{"formula": "Sc₃AsTe₂", "sg": "C2/m", "xc": "r2SCAN+rVV10", "elongation of the equilibrium shape": 1.01, "flatness of the equilibrium shape": 1, "share of the equilibrium shape on its main form of face [%]": 67, "mean surface energy of the equilibrium shape [J/m²]": 0.66, "formation energy of a 5 nm particle [eV per atom]": -1.315}
{"formula": "Mg15PdSi8O32", "sg": "R-3m", "xc": "r2SCAN0", "remark": "the magnetic order is undecided", "largest atomic moment [μB]": 1.36, "magnetisation [T]": 0.04}
{"formula": "Cs₃Bi₂I₆Br₃", "sg": "P3̄m1", "case": "(011̄2) surface", "xc": "r2SCAN+rVV10", "surface energy [J/m²]": 0.2}
{"formula": "AgCdGaTe3", "sg": "Cm", "xc": "the study of doping limits (r2SCAN+rVV10, against HSE06's band edges)", "n-type doping limit below the conduction-band bottom [eV]": 0.157, "p-type doping limit above the valence-band top [eV]": -0.05}
{"formula": "ordered Ga₀.₅Al₀.₅Sb", "sg": "P4̄m2", "case": "Mgᵢ defect", "xc": "the study of a defect (r2SCAN+rVV10, against HSE06's band edges)", "defect's formation energy in mid-gap, under the growth that favours it [eV]": 1.68, "interstitial's formation energy in mid-gap, from its element [eV]": 1.13}
{"formula": "antifluorite lithium selenide", "xc": "r2SCAN+rVV10", "density [g/cm³]": 2.91, "energy above competing phases [meV/atom]": -328, "cohesive energy [eV/atom]": 3.40, "observed": "density 2.91 g/cm³, cohesive energy 224 kcal/mol (298 K)"}
{"formula": "Dy2PtSi3", "sg": "Fmmm", "xc": "r²SCAN", "density [g/cm³]": 8.65, "energy above competing phases [meV/atom]": -94, "states at Fermi level [per eV per atom]": 0.42}
{"formula": "CsTa(PO₄)₂", "sg": "C2/m", "xc": "the study of doping limits (r2SCAN, against HSE06's band edges)", "n-type doping limit below the conduction-band bottom [eV]": 0.05, "p-type doping limit above the valence-band top [eV]": 1.15}
{"formula": "NbGaGe", "sg": "Cmcm", "case": "(131) surface", "xc": "r²SCAN", "adsorption energy of whole N2 in r2SCAN [eV]": -0.88}
{"formula": "La2CoSb4", "sg": "P-4m2", "xc": "r²SCAN", "calculated band gap [eV]": 0.0}
{"formula": "Sc3TiN4", "sg": "R-3m", "xc": "r²SCAN", "volume [Å³ per atom]": 11}
{"formula": "Ca-Ag-Zn compound CaAg₈Zn₄", "sg": "I4/mmm", "xc": "r²SCAN", "formation energy [eV per atom]": -0.1}
{"formula": "MgWRu2", "sg": "Fm-3m", "xc": "r²SCAN", "formation energy [eV per atom]": -0.2}
{"formula": "scandium telluride (Sc₅Te₂)", "sg": "P1̄", "case": "without spin polarization", "xc": "r²SCAN", "formation energy [eV per atom]": -0.7}
{"formula": "gadolinium lutetium aluminum oxide (Gd₁₁LuAl₂₀O₄₈)", "sg": "F222", "case": "(010) surface", "xc": "r²SCAN", "remark": "may be polar", "surface energy [J/m²]": 2.1}
{"formula": "zirconium gallium carbide (Zr₄GaC₂)", "sg": "P6₃/mmc", "case": "(101̄1) surface", "xc": "r2SCAN+rVV10", "work function [eV]": 3.4}
{"formula": "Cd₃Se₂S", "sg": "Cc", "case": "Coᵢ defect", "xc": "r2SCAN+rVV10", "remark": "sensitive to the k-mesh, may include the filling of a band", "binding energy of one added Co atom [eV]": -2.43}
{"formula": "strontium gallium oxide (SrGa₄O₇)", "sg": "C2/c", "case": "Alᵢ defect", "xc": "r²SCAN", "change of the cell's net moment with one Al atom added [μB]": 0.00}
{"formula": "KCu₄(PO₄)₃", "sg": "P1̄", "xc": "r²SCAN", "bulk modulus [GPa]": 81}
{"formula": "Hf₄Zr₃C₄N₄", "sg": "C2/m", "case": "without spin polarization", "xc": "r²SCAN", "volume [Å³ per atom]": 13}
{"formula": "calcium manganese fluoride (CaMnF₅)", "sg": "C2/c", "xc": "r2SCAN+U", "volume [Å³ per atom]": 14, "observed": "CaMnF5 (P2/c): volume 14.28 Å³/atom (293 K, diffraction)"}
{"formula": "La2YTe4", "sg": "I-42d", "case": "(100) surface, slab: large", "xc": "r2SCAN+rVV10", "adsorption energy of H by the try's functional [eV]": -0.64}
{"formula": "bismuth gold telluride (BiAuTe)", "sg": "C2/m", "case": "(100) surface", "xc": "r2SCAN+rVV10", "surface energy [J/m²]": 0.3}
{"formula": "Li-Ta-Pd compound LiTaPd₆", "sg": "P4/mmm", "xc": "r²SCAN", "net magnetic moment [μB per atom]": 0.0}
{"formula": "ZnGeAsP", "sg": "I2₁2₁2₁", "xc": "HSE", "net magnetic moment [μB per atom]": 0.0}
{"formula": "orthorhombic bismuth tantalate", "case": "Coᵢ defect", "xc": "the study of a defect (r2SCAN, against HSE06's band edges)", "defect's formation energy in mid-gap, under the growth that favours it [eV]": 0.11, "mid-gap cost of interstitial Co from its element [eV]": 0.11}
{"formula": "NaVO2", "sg": "R-3m", "xc": "r2SCAN+U", "bulk modulus [GPa]": 127}
{"formula": "HgP", "sg": "C2/m", "case": "(001) surface", "xc": "HSE06, as a correction to r2SCAN+rVV10", "ionisation energy by HSE06 [eV]": 4.84, "electron affinity by HSE06 [eV]": 4.35}
{"formula": "yttrium indium telluride (YInTe₂)", "sg": "R3̄m", "xc": "r2SCANh", "calculated band gap [eV]": 0.6}
{"formula": "Ba3W2O9", "sg": "R-3m", "xc": "r²SCAN", "calculated band gap [eV]": 3.2}
{"formula": "titanium nickel arsenide (Ti₄Ni₂As₃)", "sg": "Amm2", "xc": "r²SCAN", "density [g/cm³]": 6.85, "energy above competing phases [meV/atom]": 23, "cohesive energy [eV/atom]": 4.93, "states at Fermi level [per eV per atom]": 0.57}
{"formula": "barium zinc gallium fluoride (BaZnGaF₇)", "sg": "P2₁/c", "xc": "DD-r2SCANH with spin-orbit coupling", "calculated band gap [eV]": 10.8}